First-principles data

Within PBE, Ca₄Rh₅Pt₃ in R3̄m is found to have a density of 9.47 g/cm³, an energy above competing phases of -27 meV/atom, a cohesive energy of 5.04 eV/atom and a states at Fermi level of 0.65 per eV per atom.
TmTaRu₂ in Fm3̄m was studied in r²SCAN, where its ratio of the density of states at the Fermi level to its mean on the emptier side equals 0.24 and its mean density of states on the emptier side equals 0.47 per eV per atom.
Cs₃BaI₅ in R3̄c was studied in r²SCAN, where its density equals 3.82 g/cm³, its energy above competing phases equals 68 meV/atom and its cohesive energy equals 2.97 eV/atom.
Sc₅Rh₆Si₆ in Im3̄m was studied in r²SCAN, where its density equals 6.10 g/cm³, its energy above competing phases equals 123 meV/atom, its cohesive energy equals 5.78 eV/atom and its states at Fermi level equals 0.48 per eV per atom.
Within r2SCAN+D4, Ir₄TeS₅ in P2₁2₁2 is found to have a volume of 17 Å³/atom.
Within r²SCAN, Lu₆FeSb₂ in P6̄2m is found to have a volume of 25 Å³/atom. When it is measured, the volume is 24.87 Å³/atom (diffraction).
Within r²SCAN, CaNi₂Ge₂ in I4/mmm is found to have a bulk modulus of 97 GPa.
chalcopyrite MgSiP2 in I-42d was studied in LAK, where its density equals 2.26 g/cm³ and its energy above competing phases equals -103 meV/atom. In the lab, it shows a density of 2.296 g/cm³ (chalcopyrite, X-ray).
BaBi₂HfO₆ in R3 was studied in r2SCANh, where its calculated least direct gap equals 3.82 eV, its density equals 8.62 g/cm³ and its energy above competing phases equals 101 meV/atom.
Within PBE, Ca₂MnP₂ in Ibam is found to have a net moment of 0.0 μB/atom.
B-type AlP₃O₉ was studied in r2SCAN+rVV10, where its energy of formation equals -2.6 eV/atom.
Within r2SCAN+rVV10, Cs₂BrCl in P4/mmm is found to have a calculated band gap of 5.4 eV.